Computed values

DFT (PBEsol) gives TiSiC2 (P3m1) (uniaxial strain ∥ [11-20]: -1.6%) (remark: doubtful) a harmonic average of the effective mass of holes over crystal directions of 1.603 m_e.

Experiment gives unstrained PbTe (rocksalt, Fm-3m) a highest zone-centre phonon of 25.81 cm⁻¹ (single crystal, 100 K, inelastic neutron scattering). DFT (PBEsol) gives rock-salt PbTe (Fm-3m) (biaxially strained by +1% in the (001) plane) (remark: without LO-TO splitting) a highest phonon wavenumber at q = 0 (without LO–TO splitting) of 46 cm-1.

DFT (PBEsol) predicts that Zn5Mg3O8 (Cm) (biaxially strained by -0.75% in the (100) plane) has a harmonic average of the effective mass of holes over crystal directions of 0.713 m_e, a strain-induced change in total energy of 0.947 meV/atom and a mean in-plane stress (negative in compression) of -1.565 GPa.

DFT-LDA gives a two-dimensional crystal of AsSbSTe2 a computed band gap of 0.69 eV.